Computed values

NiAs-type SnCu, (10-10) surface plane, 7.1-Å-thick slab
functional: DFT (LDA)
remark: doubtful: it includes the strain energy of another functional's geometry
surface energy γ: 1.02 J/m2

GeCrTe3, sheet
functional: DFT-PBEsol
IP: 4.87 eV

In4 Pb1 Sn3 [I-42m, #121], substitutional As on the Pb site, 1 out of 4
functional: DFT-PBEsol
a-axis length: 8.228 Å
c-axis lattice parameter: 6.302 Å
mean distance between the dopant and its 6 nearest neighbours: 2.902 Å
relative variation of the volume per atom: -1.673 %

Co1 Fe2 Ni1 [Pmmm, #47]
functional: DFT-r2SCAN
remark: doubtful: it includes the strain energy of another functional's geometry
formation energy from the elements: -0.02 eV per atom

CuPt-ordered Ga2AsSb [R3m]
functional: DFT-PBEsol
a-axis length: 4.166 Å
c-axis lattice parameter: 20.43 Å
calculated density: 5.452 g/cm3
mean nearest-neighbour distance: 2.503 Å
smallest interatomic separation: 2.450 Å

pyrite-type NiP2, (001) surface plane, 10.8-Å-thick slab
functional: WC
work function Φ: 4.85 eV

C54 TiGe2 [Fddd, #70], (100) surface plane, 5.1-Å-thick slab
functional: DFT (LDA)
work function Φ: 4.87 eV

Ge2 N4 Si1 [Cc, #9], substitutional Ga on the Ge site (site 1 of 2), 1 out of 8
functional: DFT-PBEsol
remark: doubtful: it includes the strain energy of another functional's geometry
ΔE_sub: 0.34 eV

CdZn3S3Se [Cm], P substituting for S (site 2 of 6), 8.33% P
functional: PBE+D3(BJ)
remark: doubtful
total magnetic moment per cell: 0.103 μ_B
maximum local spin moment: 0.058 μ_B

Mo1 Nb1 Si6 Ti1 [P2, #3], neutral Mo vacancy, pure-element reservoirs, 36-atom supercell
functional: DFT-PBEsol
formation energy E_f: 3.73 eV

Co4 Sb4 Ti1 Zr3 [P-43m, #215]
functional: LAK
remark: doubtful: it includes the strain energy of another functional's geometry
E_mix (ref. TiCoSb and ZrCoSb, both F-43m): 13.24 meV/atom

tungstenite (WS2) [P6_3/mmc, #194], sheet, 2 monolayers
functional: vdW-DF-cx
conduction band minimum below the vacuum level: 4.05 eV
lab value: WS2 (R3m): electron affinity 3.62 eV (film, 1 layer, inverse photoemission with UPS)